Simulation summary

formula; space group; lab value; method; remark; incompressibility [GPa]
HgMg₇S₆Se₂; Cm; -; SevenNet-l3i5+D3(BJ) (machine-learned potential); -; 56
FePtNi; P3m1; -; EAM (force field); -; 170
cubic perovskite rubidium lead iodide; -; -; SevenNet-l3i5 (machine-learned potential); -; 22
niobium arsenide; I4₁md; bulk modulus = 180 GPa (tetragonal, high-pressure XRD); PBEsol; -; 177
Nb₄C₃Ge; P6₃/mmc; -; PET-OMat-S (machine-learned potential); -; 234
Mg₂ZnGe; Cmcm; -; SevenNet-0 (machine-learned potential); doubtful: it relaxed to a cell whose proportions differ from the given one's by over 8%; 54
SiGe; P6₃/mmc; -; GFN1-xTB (tight binding); -; 105
LiPt7; Fm-3m; -; PBEsol; -; 272
KTiHf2O6; Fm-3m; -; PBE; -; 158
CdZn₂S₃; P3m1; -; PBE; -; 62
In₄PAs₃; P3m1; -; PBE; -; 51
Mg₃ZnSe₄; Cm; -; PBE; -; 47